First-principles data

LDA run on PtSe4Zr (space group P2/m) finished: V/N = 21.5 Å³/atom
PBE run on PbSSnTe (space group R3m), at 2 GPa finished: V/N = 28.7 Å³/atom
PET-OMat-S (machine-learned potential) run on AgInO (space group Cmme), at 15 GPa (remark: doubtful: it relaxed to a cell whose proportions differ from the given one's by over 8%) finished: V/N = 15.5 Å³/atom
PBE run on AlO6Y3 (space group Cm) finished: V/N = 14.9 Å³/atom
PBEsol run on disilver sulfide (space group Cmcm), started as P21/c (remark: doubtful: it relaxed to a cell whose proportions differ from the given one's by over 8%) finished: V/N = 19.4 Å³/atom [experiment: Ag2S (P21/c): volume 18.93 Å³/atom (diffraction)]
MACE-MPA-0+D3(BJ) (machine-learned potential) run on ClI2RbSn (space group P4/mmm), at 4 GPa finished: V/N = 35.9 Å³/atom
MACE-MPA-0+D3(BJ) (machine-learned potential) run on Bi4S3Te3 (space group R3m) finished: V/N = 29.6 Å³/atom
PET-OMat-S (machine-learned potential) run on Co4MnS8Zn (space group F-43m) finished: V/N = 16.0 Å³/atom
PET-MAD-S 1.6+D3(BJ) (machine-learned potential) run on As4Ba3Sn2 (space group P21/c), +1.2% uniaxial strain along [001] finished: V/N = 32.9 Å³/atom [experiment: unstrained As4Ba3Sn2 (P21/c): volume 32.65 Å³/atom (diffraction)]
PET-OMat-S (machine-learned potential) run on zinc-blende ZnS, -2.4% biaxial strain in the (001) plane finished: V/N = 19.8 Å³/atom [experiment: unstrained ZnS (F-43m): volume 19.09 Å³/atom (diffraction)]
LDA run on RuCoAs (space group P4/nmm) finished: V/N = 12.5 Å³/atom
PW91 run on In4As3P (space group P-43m) finished: V/N = 28.6 Å³/atom
MACE-MPA-0 (machine-learned potential) run on Ge11Sn5 (space group Pmm2) finished: V/N = 26.7 Å³/atom
MACE-MPA-0 (machine-learned potential) run on DyNbS4 (space group I-4m2), at 3 GPa finished: V/N = 23.8 Å³/atom
PBE run on Ba2BiO6Ta (space group R-3), +2% biaxial strain in the (0001) plane finished: V/N = 16.6 Å³/atom
LDA run on AgAlO2 (space group R3m), at 1.5 GPa finished: V/N = 10.3 Å³/atom [experiment: AgAlO2 (P63/mmc) at ambient pressure: volume 11.09 Å³/atom (diffraction)]